Task: estimate the SevenNet-l3i5 (machine-learned potential) result for AuGaAl [F-43m].
Answer: volume 19.2 A^3/atom

Task: estimate the MACE-MPA-0 (machine-learned potential) result for Mg3CdZn2O6 [Cm].
Answer: volume 12.9 A^3/atom

Task: estimate the rev-vdW-DF2 result for CrVAs2Cl2 [P-6m2].
Answer: volume 17.9 A^3/atom

Q: What does EAM (force field) give for Co2FeAl [Fm-3m] (+0.5% uniaxial strain along [001])?
A: The volume is 12.2 A^3/atom.

Q: What does PBEsol give for HfPtSe2Te2 [P2/m] (at p = 6 GPa)?
A: The volume is 21.7 A^3/atom.

Task: estimate the PET-MAD-S 1.6 (machine-learned potential) result for La3Ni4Si4 [Immm] (biaxially strained by +1% in the (001) plane).
Answer: volume 18.6 A^3/atom

Task: estimate the SevenNet-0 (machine-learned potential) result for MnFeCo6 [P4/mmm] (+0.8% biaxial strain in the (110) plane).
Answer: volume 11.0 A^3/atom

Task: estimate the SevenNet-0 (machine-learned potential) result for LaLiO2 [P3m1].
Answer: volume 16.9 A^3/atom

Q: What does PET-OMat-S (machine-learned potential) give for TiVO4 [I-4m2]?
A: The volume is 11.6 A^3/atom.

Q: What does PBE give for SrCaTiO4 [I4mm]?
A: The volume is 13.3 A^3/atom.

Q: What does PBEsol give for MnZnTe2 [P-4m2] (biaxially strained by +1.5% in the (001) plane)?
A: The volume is 28.7 A^3/atom.

Q: What does LDA give for KVSO6 [P2_12_12_1]?
A: The volume is 12.9 A^3/atom.

Task: estimate the PBE result for Sr2OI2 [Ibam] (biaxially strained by +0.5% in the (100) plane).
Answer: volume 33.1 A^3/atom
When unstrained Sr2OI2 (Ibam) is measured, the volume is 31.09 Å³/atom (173 K, diffraction).

Task: estimate the PBE result for MgN2 [I4/mmm].
Answer: volume 10.1 A^3/atom

Task: estimate the PBE result for ordered GaP0.25As0.75 [R3m].
Answer: volume 23.0 A^3/atom

Q: What does PBE+D3 give for Al4P2AsSb [Pmm2] (+2% uniaxial strain along [010])?
A: The volume is 23.5 A^3/atom.

Task: estimate the LDA result for cesium hexafluorogermanate [Fm-3m].
Answer: volume 17.7 A^3/atom
In experiments on it, the volume is 20.18 Å³/atom (diffraction).

Task: estimate the PBEsol result for NbSiC2 [P3m1] (ordered, space group P3m1, 38% unlike pairs).
Answer: volume 12.1 A^3/atom

Task: estimate the PBE+D3 result for BiSb3Se4Te2 [Pm].
Answer: volume 30.1 A^3/atom

Q: What does revPBE give for potassium tetrafluorogallate [I-4m2]?
A: The volume is 19.4 A^3/atom.
In experiments on KGaF4 (Pnma), the volume is 14.56 Å³/atom (diffraction).

Q: What does GFN1-xTB (tight binding) give for MoSSe [P-6m2] (biaxially strained by +1.6% in the (0001) plane) (remark: doubtful: it relaxed to a cell whose proportions differ from the given one's by over 8%)?
A: The volume is 19.5 A^3/atom.

Q: What does PBE give for Al4C2Sn [R3m]?
A: The volume is 15.7 A^3/atom.

Task: estimate the SevenNet-l3i5 (machine-learned potential) result for Pr2TiAlO6 [R-3].
Answer: volume 11.6 A^3/atom

Q: What does r2SCAN+D3(BJ)-ATM give for baddeleyite-type titanium dioxide?
A: The volume is 9.6 A^3/atom.
Measurements on it find a volume of 8.68 Å³/atom (diffraction).

Q: What does PET-OMat-S (machine-learned potential) give for Nb2VRe [P2/m] (uniaxial strain ∥ [010]: +2%)?
A: The volume is 16.2 A^3/atom.

Task: estimate the MACE-MPA-0 (machine-learned potential) result for ordered Mg0.75Zn0.25O [Pm-3m].
Answer: volume 9.8 A^3/atom

Task: estimate the PBEsol result for Ti8C5 [R-3m] (biaxially strained by +1% in the (0001) plane).
Answer: volume 12.2 A^3/atom

Task: estimate the PET-OMat-S (machine-learned potential) result for aluminum nitride.
Answer: volume 10.6 A^3/atom
Experiment gives AlN (P63mc) a volume of 10.43 Å³/atom (diffraction).

Task: estimate the PET-MAD-S 1.6+D3(BJ) (machine-learned potential) result for BiSbSeTe2 [Cm] (-0.8% uniaxial strain along [100]).
Answer: volume 31.9 A^3/atom

Task: estimate the PET-MAD-S 1.6 (machine-learned potential) result for Cs2HgBiF6 [Fm-3m] (at p = 4 GPa).
Answer: volume 20.3 A^3/atom

Task: estimate the PBE result for GeBiSbSe4 [I-4m2].
Answer: volume 27.4 A^3/atom

Q: What does PBE give for ScGa2Al3N6 [P3m1]?
A: The volume is 11.7 A^3/atom.